{"compound": "CdSiN2", "space_group": "I-42d", "system": "-2.4% equibiaxial strain in (001)", "method": "HSE", "theoretical smallest direct gap [eV]": 3.742, "energy relative to the unstrained cell [meV/atom]": 10.04, "mean in-plane stress, positive in tension [GPa]": -5.875}
{"compound": "Mg5Y", "space_group": "Cmmm", "method": "GGA-PBEsol", "volume [Å³/atom]": 24.0}
{"compound": "RbLiZnS2", "space_group": "C2/c", "method": "GGA-PBEsol", "lowest optical phonon at the zone centre (negative if imaginary) [cm⁻¹]": 41.62, "mean electronic relative permittivity": 4.457, "long-wavelength refractive index (mean over directions)": 2.111}
{"compound": "lithium indium sulfide", "space_group": "R3m", "method": "GGA-PBEsol", "remark": "without LO-TO splitting", "highest zone-center phonon [cm-1]": 417, "measured": "LiInS2 (Pna21): highest zone-centre phonon = 400.4 cm⁻¹ (single crystal, polarized infrared reflectivity fit)"}